Calculated properties

* SnGeSiO6 [P2]: DFT-PBEsol (remark: doubtful) orientationally averaged effective hole mass (harmonic average) 2.377 m₀
* HfZr3O8 [P-4m2], -1.6% biaxial strain parallel to (001): DFT-PBE calculated Eg (direct) 4.271 eV
* β-Mn2V2O7, +2.4% strain along [010], no Poisson relaxation: DFT-PBE total magnetic moment per atom 0.9 μ_B/atom
* TiMoIr3Co3 [P-4m2], -1% biaxial strain parallel to (001): PET-MAD-S 1.6 (machine-learned potential) cell volume per atom 13 Å^3/atom
* Hf2SSe3 [P-3m1], 25% unlike-species pairs, P-3m1 ordering: PBE+D3(BJ) cell volume per atom 24 Å^3/atom
* In2Ga3Al3N8 [Pm]: HSE06@PBE calculated Eg (direct) 2.105 eV
* WMo3S8 [P-6m2], -0.75% uniaxial strain along [11-20]: PBE+D3(BJ) cell volume per atom 17 Å^3/atom
* 4H-SiC, -2.4% biaxial strain parallel to (0001): LDA (VWN) orientationally averaged effective hole mass (harmonic average) 0.753 m₀; vs lab value: unstrained SiC (4H, P63mc): hole mass 1 m_e (300 K)
* SnTi2O6 [C2], +1% biaxial strain parallel to (001): TPSS calculated Eg (direct) 3.839 eV
* SnTiO2Se [Pmm2]: HSE03 calculated electronic band gap 0.0 eV
* L12 Fe3Ga, +1.5% biaxial strain parallel to (001): DFT-r2SCAN total magnetic moment per atom 1.8 μ_B/atom
* Na3P [Fm-3m], with the lattice vectors of Na3As: DFT-r2SCAN calculated electronic band gap 1.0 eV
* GeSiN2O [P21], +0.75% biaxial strain parallel to (100): DFT-PBE maximum distance from Si to its first-shell neighbors 1.750 Å, out-of-plane strain normal to (100) -0.419 %
* CuAu-I ordered GaInAs2, -0.5% biaxial strain parallel to (001): DFT-PBEsol cell length a 4.127 Å, length of lattice vector c 5.932 Å, mass density 5.494 g/cm^3, average nearest-neighbor distance ⟨dNN⟩ 2.509 Å, shortest bond length from As to its first coordination sphere 2.475 Å, maximum distance from As to its first-shell neighbors 2.611 Å
* Ge7S3Se4 [R3m], 29% unlike-species pairs, R3m ordering: MACE-MPA-0 (machine-learned potential) elastic stiffness constant C44 21.80 GPa, Poisson's ratio νH in the Hill approximation 0.303, longitudinal wave velocity of the polycrystalline aggregate 3.528 km s⁻¹, S-wave velocity of the polycrystalline material 1.875 km s⁻¹, θD^el 221.1 K
* CoB [Pnma]: DFT-r2SCAN cell length a 5.116 Å, b-axis lattice constant 3.044 Å, length of lattice vector c 3.886 Å, mass density 7.654 g/cm^3, average nearest-neighbor distance ⟨dNN⟩ 1.951 Å, shortest bond length from Co to its first coordination sphere 2.066 Å; vs lab value: a = 5.25, b = 3.042, c = 3.956 Å (powder X-ray diffraction, on the paper's own axes), density 7.25 g/cm³ (single crystal, 291 K, specific gravity)